Calculated properties

Q: What does r²SCAN+rVV10, harmonic give for sodium silver palladium telluride (Na3AgPd2Te4) in No. 31?
A: The min ω_opt(Γ) (r2SCAN, < 0 if imaginary) is 21 1/cm, the highest Γ-point phonon frequency without LO-TO splitting (r2SCAN) is 203 1/cm, the minimum r2SCAN phonon frequency at cell-doubling zone-boundary points (negative if imaginary) is 13 1/cm, the frequency of the most unstable phonon mode from r2SCAN (negative, or 0 if all modes are stable) is 0 1/cm, the maximum phonon frequency (r2SCAN) is 208 1/cm and the mode-averaged phonon frequency ω_avg from the r2SCAN meta-GGA is 114 1/cm.

Q: What does r²SCAN, harmonic give for LuZn11 in Pm-3m?
A: The min ω_opt(Γ) (r2SCAN, < 0 if imaginary) is 37 1/cm, the highest Γ-point phonon frequency without LO-TO splitting (r2SCAN) is 236 1/cm, the minimum r2SCAN phonon frequency at cell-doubling zone-boundary points (negative if imaginary) is 26 1/cm, the frequency of the most unstable phonon mode from r2SCAN (negative, or 0 if all modes are stable) is 0 1/cm, the maximum phonon frequency (r2SCAN) is 236 1/cm and the mode-averaged phonon frequency ω_avg from the r2SCAN meta-GGA is 138 1/cm.

Measurements on AlP (F-43m) find a zone-centre TO phonon of 439 cm⁻¹ (sphalerite, 298 K).
Q: What does r²SCAN, harmonic give for zinc-blende aluminum monophosphide?
A: The min ω_opt(Γ) (r2SCAN, < 0 if imaginary) is 439 1/cm, the highest Γ-point phonon frequency without LO-TO splitting (r2SCAN) is 439 1/cm, the minimum r2SCAN phonon frequency at cell-doubling zone-boundary points (negative if imaginary) is 114 1/cm, the frequency of the most unstable phonon mode from r2SCAN (negative, or 0 if all modes are stable) is 0 1/cm, the maximum phonon frequency (r2SCAN) is 500 1/cm and the mode-averaged phonon frequency ω_avg from the r2SCAN meta-GGA is 308 1/cm.

Task: estimate the r²SCAN, harmonic result for WMo6Re2C9 in P-62m.
Answer: min ω_opt(Γ) (r2SCAN, < 0 if imaginary) 170 1/cm, highest Γ-point phonon frequency without LO-TO splitting (r2SCAN) 717 1/cm, minimum r2SCAN phonon frequency at cell-doubling zone-boundary points (negative if imaginary) 97 1/cm, frequency of the most unstable phonon mode from r2SCAN (negative, or 0 if all modes are stable) 0 1/cm, maximum phonon frequency (r2SCAN) 740 1/cm and mode-averaged phonon frequency ω_avg from the r2SCAN meta-GGA 437 1/cm

Task: estimate the r²SCAN+rVV10, harmonic result for Ge3TaSb23Se43 in R3.
Answer: min ω_opt(Γ) (r2SCAN, < 0 if imaginary) 13 1/cm, highest Γ-point phonon frequency without LO-TO splitting (r2SCAN) 354 1/cm, frequency of the most unstable phonon mode from r2SCAN (negative, or 0 if all modes are stable) 0 1/cm, maximum phonon frequency (r2SCAN) 355 1/cm, mode-averaged phonon frequency ω_avg from the r2SCAN meta-GGA 116 1/cm and ratio of the frequencies just above and just below the lowest phonon gap in r2SCAN (1 for a gapless spectrum) 1.07

Q: What does r²SCAN+rVV10, harmonic give for B13As3 in No. 1?
A: The min ω_opt(Γ) (r2SCAN, < 0 if imaginary) is 167 1/cm, the highest Γ-point phonon frequency without LO-TO splitting (r2SCAN) is 1068 1/cm, the minimum r2SCAN phonon frequency at cell-doubling zone-boundary points (negative if imaginary) is 116 1/cm, the frequency of the most unstable phonon mode from r2SCAN (negative, or 0 if all modes are stable) is 0 1/cm, the maximum phonon frequency (r2SCAN) is 1076 1/cm and the mode-averaged phonon frequency ω_avg from the r2SCAN meta-GGA is 614 1/cm.

Q: What does r²SCAN+rVV10, harmonic give for CuAgSb2Te2S2 in No. 36?
A: The min ω_opt(Γ) (r2SCAN, < 0 if imaginary) is 25 1/cm, the highest Γ-point phonon frequency without LO-TO splitting (r2SCAN) is 321 1/cm, the minimum r2SCAN phonon frequency at cell-doubling zone-boundary points (negative if imaginary) is 12 1/cm, the frequency of the most unstable phonon mode from r2SCAN (negative, or 0 if all modes are stable) is 0 1/cm, the maximum phonon frequency (r2SCAN) is 333 1/cm and the mode-averaged phonon frequency ω_avg from the r2SCAN meta-GGA is 130 1/cm.

When BaSe (Fm-3m) is measured, the highest zone-centre phonon is 100 cm⁻¹ (infrared reflection TO mode).
Task: estimate the r²SCAN+rVV10, harmonic result for barium monoselenide (BaSe) in No. 63.
Answer: min ω_opt(Γ) (r2SCAN, < 0 if imaginary) -17 1/cm, highest Γ-point phonon frequency without LO-TO splitting (r2SCAN) 148 1/cm, minimum r2SCAN phonon frequency at cell-doubling zone-boundary points (negative if imaginary) -17 1/cm, frequency of the most unstable phonon mode from r2SCAN (negative, or 0 if all modes are stable) -17 1/cm and maximum phonon frequency (r2SCAN) 183 1/cm

Q: What does r²SCAN+rVV10, harmonic give for B4CN4 in No. 167?
A: The min ω_opt(Γ) (r2SCAN, < 0 if imaginary) is 42 1/cm, the highest Γ-point phonon frequency without LO-TO splitting (r2SCAN) is 1605 1/cm, the minimum r2SCAN phonon frequency at cell-doubling zone-boundary points (negative if imaginary) is 29 1/cm, the frequency of the most unstable phonon mode from r2SCAN (negative, or 0 if all modes are stable) is 0 1/cm, the maximum phonon frequency (r2SCAN) is 1636 1/cm and the mode-averaged phonon frequency ω_avg from the r2SCAN meta-GGA is 848 1/cm.

In the lab, BaCO3 (Pnma) shows a highest zone-centre phonon of 1520 cm⁻¹ (unpolarised Raman).
Q: What does r²SCAN, harmonic give for barium carbonate (BaCO3) in No. 188?
A: The min ω_opt(Γ) (r2SCAN, < 0 if imaginary) is -35 1/cm, the highest Γ-point phonon frequency without LO-TO splitting (r2SCAN) is 1403 1/cm, the minimum r2SCAN phonon frequency at cell-doubling zone-boundary points (negative if imaginary) is -41 1/cm, the frequency of the most unstable phonon mode from r2SCAN (negative, or 0 if all modes are stable) is -41 1/cm and the maximum phonon frequency (r2SCAN) is 1525 1/cm.

In the lab, AgGaS2 (I-42d) shows a highest zone-centre phonon of 368 cm⁻¹ (a transverse E mode).
Q: What does r²SCAN, harmonic give for silver gallium disulfide (AgGaS2) in No. 156?
A: The min ω_opt(Γ) (r2SCAN, < 0 if imaginary) is 47 1/cm, the highest Γ-point phonon frequency without LO-TO splitting (r2SCAN) is 367 1/cm, the minimum r2SCAN phonon frequency at cell-doubling zone-boundary points (negative if imaginary) is 16 1/cm, the frequency of the most unstable phonon mode from r2SCAN (negative, or 0 if all modes are stable) is 0 1/cm, the maximum phonon frequency (r2SCAN) is 377 1/cm and the mode-averaged phonon frequency ω_avg from the r2SCAN meta-GGA is 173 1/cm.

Q: What does r²SCAN, harmonic give for CuThAsSe in No. 14 (element: Cu)?
A: The min ω_opt(Γ) (r2SCAN, < 0 if imaginary) is 67 1/cm, the highest Γ-point phonon frequency without LO-TO splitting (r2SCAN) is 220 1/cm, the minimum r2SCAN phonon frequency at cell-doubling zone-boundary points (negative if imaginary) is 42 1/cm, the frequency of the most unstable phonon mode from r2SCAN (negative, or 0 if all modes are stable) is 0 1/cm, the maximum phonon frequency (r2SCAN) is 223 1/cm and the mode-averaged phonon frequency ω_avg from the r2SCAN meta-GGA is 133 1/cm.

Q: What does r²SCAN, harmonic give for Na3In2 intermetallic in No. 213?
A: The min ω_opt(Γ) (r2SCAN, < 0 if imaginary) is 46 1/cm, the highest Γ-point phonon frequency without LO-TO splitting (r2SCAN) is 176 1/cm, the minimum r2SCAN phonon frequency at cell-doubling zone-boundary points (negative if imaginary) is 33 1/cm, the frequency of the most unstable phonon mode from r2SCAN (negative, or 0 if all modes are stable) is 0 1/cm, the maximum phonon frequency (r2SCAN) is 176 1/cm and the mode-averaged phonon frequency ω_avg from the r2SCAN meta-GGA is 103 1/cm.